DFT results

* Cd4SeTe3 [P3m1], on the lattice of Cd4STe3: r2SCAN isotropic shear modulus μ (Hill approximation) 13.24 GPa, VRH Young's modulus 36.37 GPa, C11 66.33 GPa, C12 41.32 GPa, C13 34.62 GPa
* monoclinic Al₃Zn₆Sr₃SiGe₂ [C2]: r2SCAN theoretical bandgap energy 0.00 eV
* hexagonal Fe₆HfGe₆ [P6/mmm], -2.4% biaxial strain in the (10-10) plane, other dimensions held: AM05 near-Fermi-level density of states (DOS, window half-width ≈ 0.4 eV) 0.955 states/eV per atom, spin polarisation near the Fermi level -44.05 %, largest local magnetic moment (spin contribution) 1.223 μB; vs experimental value: Fe6HfGe6 (P6/mmm): ordered moment = 1.9 μB (for Fe, at a low temperature, by neutron diffraction, on a powder)
* tetragonal K₂Ca₂SbBi [P4mm]: PBEsol conduction-band effective mass 0.20 m_e